Calculated properties

Measurements on Au (Fm-3m) find a C44 of 42 GPa (fcc, 298 K), a Poisson's ratio of 0.42 (hard drawn), a longitudinal speed of sound of 3.28 km/s (fcc, 293 K), a transverse speed of sound of 1.2 km/s (approximate) and a Debye temperature of 170 K (3-layer polytype, calorimetric, Debye curve fitted where Cm = half of 3R). fcc gold was studied in PBE, where its c44 equals 29.36 GPa, its Poisson's ratio from the Hill-averaged bulk and shear moduli equals 0.433, its longitudinal wave velocity of the polycrystalline aggregate equals 3.080 km/s, its polycrystalline shear wave velocity equals 1.062 km/s and its Debye temperature from elastic wave velocities equals 137.4 K.
YScN2 (P4/mmm) was studied in PBEsol, where its c44 equals 141.6 GPa.
Ta5Co11 (P4mm) was studied in EAM (force field), where its c44 equals 115.6 GPa, its Poisson's ratio from the Hill-averaged bulk and shear moduli equals 0.345, its longitudinal wave velocity of the polycrystalline aggregate equals 5.102 km/s, its polycrystalline shear wave velocity equals 2.482 km/s and its Debye temperature from elastic wave velocities equals 356.1 K.
In experiments on Ag (Fm-3m), the C44 is 46 GPa (cubic, single crystal, 298 K), the Poisson's ratio is 0.37 (fcc, annealed), the longitudinal speed of sound is 3.65 km/s (polycrystal, 295 K), the transverse speed of sound is 1.61 km/s (isotropic) and the Debye temperature is 225 K (bulk). Within PBEsol, Ag (Fm-3m) is found to have a c44 of 53.90 GPa, a Poisson's ratio from the Hill-averaged bulk and shear moduli of 0.364, a longitudinal wave velocity of the polycrystalline aggregate of 3.932 km/s, a polycrystalline shear wave velocity of 1.816 km/s and a Debye temperature from elastic wave velocities of 238.3 K.